Computed values

Calculations on Si2GeSn (Cm) (-1.5% uniaxial strain along [010]) with BEEF-vdW (remark: without LO-TO splitting) yield a highest phonon wavenumber at q = 0 (without LO–TO splitting) of 418 cm-1.
Calculations on PtSn8Zn3 (Pm-3m) with MACE-MPA-0 (machine-learned potential) yield a longitudinal acoustic velocity (polycrystalline average) of 3.043 km s⁻¹, a S-wave velocity of the polycrystalline material of 1.089 km s⁻¹ and a Debye temperature from elastic wave velocities of 125.8 K.
With optB88-vdW, we obtain for AlCo2Ni2 (C2/m) an electronic density of states near the Fermi level (within about 0.2 eV) of 1.114 states/eV per atom, a spin polarization around the Fermi energy of -54.29 % and a max. atomic spin moment ms of 1.196 μ_B.
With HSE06, we obtain for Ga2S4Zn (C2/m) (fixed NiGa2S4 cell) a computed band gap of 2.02 eV.
Calculations on tetragonal BaPbO3 (I4/mcm) (-1% biaxial strain in the (100) plane) with PBEsol yield a total energy per atom referenced to zero strain of 1.988 meV/atom and a mean in-plane stress (negative in compression) of -2.078 GPa.
With PBEsol, we obtain for Ba3Na3P2Sb (P-62m) a formation energy from the elements of -0.82 eV atom⁻¹.
Calculations on AuCd (Pnma) (fixed AuGa cell) with PBEsol yield an electronic density of states near the Fermi level (within about 0.2 eV) of 0.286 states/eV per atom.
With r2SCAN, we obtain for La6Sb2AsTe3 (C2/m) an electronic density of states near the Fermi level (within about 0.4 eV) of 0.462 states/eV per atom, a largest normal-mode wavenumber at the simulation cell's Brillouin-zone center of 154.1 cm-1 and a mixing enthalpy with respect to P4/mmm La2AsTe and P4/mmm La2SbTe of -1.305 meV/atom.
Calculations on Cl4KPdRb (Pmmm) with PBEsol yield an effective mass of electrons of 1.06 m_0.
Calculations on GaNbPt (F-43m) with MS-PBEl yield a volume of 18.1 Å³/atom.
With PBEsol, we obtain for Pt8Ta (I4/mmm) (uniaxial [100] strain of +0.8%) a softest optical mode frequency at q = 0 (negative if unstable) of 88.07 cm-1.
With r2SCAN, we obtain for Hf3O8Zr (P-43m) a volume of 11.0 Å³/atom.
Calculations on AlGeMn (I4mm) (fixed MnAlSi cell) with r2SCAN yield a computed band gap of 0.70 eV. Experimentally, unstrained AlGeMn (P4/nmm) has a band gap of 0 eV (metallic, no gap).
With optB86b-vdW, we obtain for CuLa2P2Pt (P-6m2) an electronic density of states near the Fermi level (within about 0.2 eV) of 0.824 states/eV per atom.
Calculations on F6NiV (R-3) with rVV10 (remark: not the ground state) yield a magnetic moment of 0.38 μB/atom.
With HSE06, we obtain for Al2BInSb4 (P3m1) (remark: doubtful: it includes the strain energy of another functional's geometry) a formation energy from the elements of 0.08 eV atom⁻¹.
Calculations on Ga5P3Sb2 (R3m) (+2% equibiaxial strain in (11-20)) with r2SCAN (remark: without LO-TO splitting) yield a highest phonon wavenumber at q = 0 (without LO–TO splitting) of 351 cm-1.
Calculations on cubic FeLaO3 (Pm-3m) with HSE06 yield a formation energy from the elements of -2.60 eV atom⁻¹. Experimentally, FeLaO3 (Pnma) has a formation enthalpy of -1351 kJ/mol, or -2.801 eV/atom (compiled experimental thermochemistry).
Calculations on AuSn (I4/mmm) with HSE06 (remark: doubtful: it includes the strain energy of another functional's geometry) yield a formation energy from the elements of -0.02 eV atom⁻¹. Experiment gives AuSn (P63/mmc) a formation enthalpy of -30.5 kJ/mol (at 273 K, by metal solution calorimetry).
Calculations on Pt3Cd (Pm-3m) with PBEsol (remark: without LO-TO splitting) yield a highest phonon wavenumber at q = 0 (without LO–TO splitting) of 193 cm-1.
Calculations on CsNa2S3SbSe (Cm) with PET-OMAD-S+D3(BJ) (machine-learned potential) yield a volume of 27.1 Å³/atom.
Calculations on GaIr2Zn (P4/mmm) with HISS+SOC yield an electronic density of states near the Fermi level (within about 0.2 eV) of 0.173 states/eV per atom and an average electron speed at the Fermi level of 11.15 10⁵ m/s.
With vdW-DF3-opt2, we obtain for TeS2 (R-3m) (-2% biaxial strain in the (0001) plane) a volume of 24.2 Å³/atom.
Calculations on Al2SeSn (I-42d) (+3% equibiaxial strain in (110)) with HSE06 yield a computed band gap of 1.17 eV.